First-principles data

Calculations on BaCuSF [P4/nmm] with DFT (PBEsol) yield a calculated density of 5.734 g cm⁻³, an avg. NN distance rNN of 2.491 Å, a cell length a of 4.037 Å, a c of 8.952 Å and a ⟨dNN⟩ (S site, 4-fold coordination) of 2.397 Å. In experiments on it, a = 4.123, c = 9.033 Å.
Calculations on trigonal CsMgBiBr6 [P-31c, no. 163] with HSE06 hybrid DFT yield a calculated density of 3.802 g cm⁻³, an avg. NN distance rNN of 2.820 Å, a cell length a of 7.223 Å, a c of 16.35 Å and a ⟨dNN⟩ (Mg site, 6-fold coordination) of 2.691 Å.